First-principles data

Calculations on CuNbS3 (Pnma, #62) with r2SCAN yield a shear elastic modulus of 16 GPa and a tensile modulus of 39 GPa.
With r2SCAN, we obtain for CoFe2Se4 (Pban, #50) a maximum atomic magnetic moment μ_max of 3.27 μB and a saturation magnetic polarisation J_s of 0.00 T.
Calculations on Ca2EuB6 (P6/mmm, #191) with r2SCAN yield a density of 4.41 g/cm³, an energy relative to the most stable decomposition products of 231 meV atom⁻¹, an atomization energy per atom of 5.03 eV/atom and a N(E_F) of 0.45 per eV per atom.
With r2SCAN, we obtain for Sb2O2S (I4/mmm) a volume per atom of 16.1 Å³ per atom.
With PBEsol, we obtain for Cr3IrN (P-4m2) a volume per atom of 10.8 Å³ per atom.
With r2SCAN, we obtain for SrThTa2O8 (P2) a volume per atom of 13.5 Å³ per atom.
Calculations on RaBaMn4P4 (P4/mmm, #123) with r2SCAN yield a volume per atom of 21.8 Å³ per atom.
Calculations on Lu2Cu2Se3S (P21, #4) with r2SCAN yield a heat of formation of -1.36 eV/atom.
With GW (G₀W₀@r²SCAN), we obtain for BaSi2S5 (P31m) a calculated energy band gap of 4.15 eV.
With r2SCAN, we obtain for PbBiCuFe2S6 (Cm) a heat of formation of -0.50 eV/atom.
Calculations on FrCs3Cl4 (Im-3m, #229) with r²SCAN+rVV10 yield a density of 4.57 g/cm³ and an energy relative to the most stable decomposition products of 2 meV atom⁻¹.
Calculations on AgHgTeCl (P4/nmm, #129) with r²SCAN+rVV10 yield a volume per atom of 30.4 Å³ per atom.
With r²SCAN+rVV10, we obtain for KAuO2 (Cmcm) a total magnetic moment per atom of 0.00 μB per atom.
With r²SCAN+rVV10, we obtain for Mg2BeAs2 (P3m1, #156) a total magnetic moment per atom of 0.00 μB per atom.
With HSE06, we obtain for TlOF (Pca21, #29) a calculated minimum direct band gap of 0.61 eV.
Calculations on Mg(N3)2 (Fd-3m, #227) with HSE06 yield a calculated energy band gap of 5.74 eV.
With r2SCAN, we obtain for YNiSi2 (Cmcm, #63) a density of 5.19 g/cm³, an energy relative to the most stable decomposition products of 60 meV atom⁻¹, an atomization energy per atom of 5.34 eV/atom and a N(E_F) of 0.47 per eV per atom.
With LDA, we obtain for HfZr5Ir3 (Fmmm, #69) (compare: mixture) a V_LDA of 19.15 Å³ per atom and an E_f (LDA) of -0.669 eV/atom.
Calculations on Y2CuSe3Br (P3m1, #156) with HSE06 yield a calculated energy band gap of 1.35 eV.
Measurements on Fe2TeO6 (P42/mnm) find a volume of 10.69 Å³/atom (diffraction). With r2SCAN, we obtain for trirutile Fe2TeO6 a volume per atom of 10.8 Å³ per atom.
With r2SCAN, we obtain for KBa2FeO3 (P4mm, #99) (remark: the magnetic order is undecided) a total magnetic moment per atom of 0.43 μB per atom.
Calculations on Li2PdI6 (P-31m, #162) with HSE06 yield a calculated energy band gap of 0.46 eV.
Calculations on RbMn2AlO6 (P-31c, #163) with r²SCAN+rVV10 yield a density of 3.79 g/cm³, an energy relative to the most stable decomposition products of 9 meV atom⁻¹ and an atomization energy per atom of 5.29 eV/atom.
With r2SCAN, we obtain for C14 TiFe2 a total magnetic moment per atom of 1.14 μB per atom.
Calculations on ErZnF5 (P21/m, #11) with r2SCAN yield a heat of formation of -3.63 eV/atom.
Calculations on La4YS4Cl (C2/m, #12) with r2SCAN yield a K_0 of 79 GPa.
As measured, WC (hexagonal, P-6m2) has a formation enthalpy of -9.1 kcal/mol. With r2SCAN, we obtain for WC (P63/mmc) a heat of formation of 0.06 eV/atom.
Calculations on U5N4Te3 (P4/mmm) with PBE yield a total magnetic moment per atom of 0.99 μB per atom.
With HSEsol, we obtain for In2Te3 (Imm2, #44) a total magnetic moment per atom of 0.00 μB per atom.
With the Hubbard-I limit (on PBEsol, with multiplets scaled to measurement), we obtain for EuWO4Cl (C2/m, #12) a valence-band-to-4f charge-transfer energy of 3.0 eV and a valency of the lanthanide ion within Hubbard-I of 3.
Calculations on Ba2AgSb (Fm-3m, #225) with r2SCAN yield a density of 5.80 g/cm³, an energy relative to the most stable decomposition products of 56 meV atom⁻¹ and an atomization energy per atom of 3.24 eV/atom.
With r²SCAN with independent particles and HSE06's gap, at long wavelengths, we obtain for Rb2CaH4 (I4/mmm, #139) (gap: HSE06, wavelength: 589, thickness: 500) an index of refraction n(λ → ∞) at the independent-particle level of 1.64 and a long-wavelength birefringence in the independent-particle approximation of 0.002.